Computed values

[MS1] Hf2BiSb3 (space group Fmm2): density of electronic states g(E) within roughly 0.2 eV on either side of the Fermi level = 0.281 states/eV per atom
[v2-sregTM] Ca2AuCu4As3 (space group P-4m2, #115), +2.4% biaxial strain in the (001) plane: density of electronic states g(E) within roughly 0.2 eV on either side of the Fermi level = 0.325 states/eV per atom
[PBEsol] Pt4Co4Ga (space group I4/mmm): density of electronic states g(E) within roughly 0.2 eV on either side of the Fermi level = 0.944 states/eV per atom, spin polarisation of the electronic states near the Fermi level = -57.32 %, largest single-site spin moment (m_max) = 1.740 Bohr magnetons, MAE (positive for easy axis) = 0.375 meV atom⁻¹, magnetocrystalline anisotropy energy density (positive for an easy axis) = 4.624 MJ/m³, M_orb for the most magnetic atomic species = 0.058 Bohr magnetons
[r2SCAN+rVV10] TaTiN (space group P4/nmm, #129): density of electronic states g(E) within roughly 0.2 eV on either side of the Fermi level = 0.773 states/eV per atom
[PBEsol] Ag2Zn3Ga3 (space group R32, #155): density of electronic states g(E) within roughly 0.2 eV on either side of the Fermi level = 0.180 states/eV per atom
[BEEF-vdW] MoSn2SSe5 (space group P3m1, #156): density of electronic states g(E) within roughly 0.2 eV on either side of the Fermi level = 0.291 states/eV per atom
[WC] rock-salt TaC: density of electronic states g(E) within roughly 0.2 eV on either side of the Fermi level = 0.313 states/eV per atom, average Fermi velocity = 9.496 10⁵ m/s, polycrystalline shear modulus in the Voigt-Reuss-Hill approximation = 230.1 GPa, Hill Young's modulus EH = 564.6 GPa, c11 = 773.4 GPa, c12 = 130.0 GPa; vs experiment: shear modulus 216 GPa (room-temperature experiment of Brown et al. 1966), Young's modulus 560 GPa, C11 550 GPa (B1, single crystal, neutron data), C12 150 GPa (B1, single crystal, neutron data)
[mBEEF] Fe4Co4PtNi (space group Amm2, #38): density of electronic states g(E) within roughly 0.2 eV on either side of the Fermi level = 0.677 states/eV per atom, spin polarisation of the electronic states near the Fermi level = -62.42 %, largest single-site spin moment (m_max) = 2.965 Bohr magnetons
[MS2] Ta2Ir3Co3 (space group Pm, #6), on the lattice of Mo2Ir3Co3 (remark: doubtful: the cells may be in different spin or electronic states, so their differences needn't come from the stated change): density of electronic states g(E) within roughly 0.2 eV on either side of the Fermi level = 0.575 states/eV per atom
[r2SCAN] Ni3Pb (space group Pm-3m): density of electronic states g(E) within roughly 0.2 eV on either side of the Fermi level = 0.679 states/eV per atom, average Fermi velocity = 1.375 10⁵ m/s
[WC] KPbTa2O6 (space group Fm-3m, #225): density of electronic states g(E) within roughly 0.2 eV on either side of the Fermi level = 0.245 states/eV per atom
[HSEsol] V4WC4N (space group R-3m, #166): density of electronic states g(E) within roughly 0.2 eV on either side of the Fermi level = 0.379 states/eV per atom
[mBEEF] BaCd3O4 (space group Cmmm), on the lattice of BaSr3O4: density of electronic states g(E) within roughly 0.2 eV on either side of the Fermi level = 0.196 states/eV per atom
[r2SCAN+D3(BJ)] Sn5C4O (space group R-3m, #166): density of electronic states g(E) within roughly 0.2 eV on either side of the Fermi level = 0.183 states/eV per atom
[r2SCAN-L] Ti7Ru (space group I4/mmm, #139): density of electronic states g(E) within roughly 0.2 eV on either side of the Fermi level = 1.716 states/eV per atom
[SG4] Ti2Ta5 (space group I4/mmm, #139), -3.6% biaxial strain in the (100) plane: density of electronic states g(E) within roughly 0.2 eV on either side of the Fermi level = 1.620 states/eV per atom, total energy per atom referenced to zero strain = 27.86 meV atom⁻¹, mean in-plane stress σ∥ (positive = tensile) = -6.226 GPa